## Sc₄YN₅ (Immm, orthorhombic)
PBEsol results
crystal density: 4.754 g/cc
⟨dNN⟩: 2.238 angstrom
lattice parameter a: 3.215 angstrom
cell length b: 4.569 angstrom
cell length c: 16.11 angstrom
average distance from the Y site to its 6 nearest neighbors: 2.331 angstrom

## A15 Nb₃Rh
MS2 results
atomic volume: 16.9 A^3/atom
lab value: volume 16.73 Å³/atom (diffraction)